DFT results

Crystal, Space group, Functional, Result, measured
MnWO4 (manganese tungstate), "I-4m2, No. 119", hybrid DFT (HSE06), sizes of the largest moments within atomic spheres (Mn) 4.16 μB, "MnWO4 (P2/c): ordered moment 4.6 μB (for Mn, at a low temperature, by neutron powder diffraction, on a polycrystal)"
C17H14O7, "P-1, No. 2", r2SCAN+rVV10, nearest neighbours (H–O) 0.98 Å; nearest neighbours (C–H) 1.08 Å; nearest neighbours (C–O) 1.27 Å; nearest neighbours (C–C) 1.37 Å, -
CsTlB2Cl8, "R-3, No. 148", r2SCAN+rVV10, volume 27.3 Å³ per atom, -
Ti2Ni2Pd, P4/mbm, DFT (r2SCAN), quadrupole coupling size (Ni) 27.6 MHz; highest NQR line (Ni) 13.8 MHz; field gradient Vzz (Pd) 6.20 ×10²¹ V/m²; field gradient's asymmetry (Pd) 0.00; quadrupole coupling size (Pd) 98.9 MHz; highest NQR line (Pd) 29.7 MHz, -
Ca2CoPdN, "P4/mmm, No. 123", DFT (r2SCAN), reflectance (450 nm) 50 %; reflectance (550 nm) 44 %; reflectance (633 nm) 49 %; reflectance (650 nm) 50 %, -
C6H6N4O2, "P-1, No. 2", r2SCAN+rVV10 shifted to the HSE06 gap, refractive index at 589 nm (at 42° from c) 1.59; refractive index at 589 nm (at 40° from a) 1.90; refractive index at 589 nm (at 53° from b) 1.96, -
Ba3Ir4Si16, "I4/mmm, No. 139", DFT (r2SCAN), interband ε2 (3 eV) 12; interband ε2 (5 eV) 9.9, -
La2CuAl, Imm2, DFT (r2SCAN), nearest neighbours (Cu–Al) 2.47 Å; nearest neighbours (La–Cu) 3.18 Å; nearest neighbours (La–Al) 3.27 Å, -
CsTl2Sc3F12, "R-3m, No. 166", DFT (r2SCAN), "electrons per atom (filled shells, Cs 5p) 5.9; band centre from the valence band top (filled shells, Cs 5p) -4.99 eV; electrons per atom (filled shells, Tl 6s) 1.9; band centre from the valence band top (filled shells, Tl 6s) -1.40 eV; electrons per atom (filled shells, Tl 6p) 0.4; band centre from the valence band top (filled shells, Tl 6p) -1.91 eV", -
TlDySe2, R-3m, r2SCAN+rVV10, electron density of states mass 3.2 m_e; effective density of conduction states at 300 K 1.4e+20 per cm³; distance to the next conduction band 0.01 eV; hole mass 0.28 m_e; hole density of states mass 0.30 m_e; effective density of valence states at 300 K 4.2e+18 per cm³, -
Sc5Ge2As, "I4/mcm, No. 140", DFT (r2SCAN), mean Bader charge (Sc) 1.31 e; mean Bader charge (Ge) -2.04 e; mean Bader charge (As) -2.13 e, -
K4AuO4, "I4/m, No. 87", DFT (r2SCAN), electron mass (in the ab plane) 12 m_e, -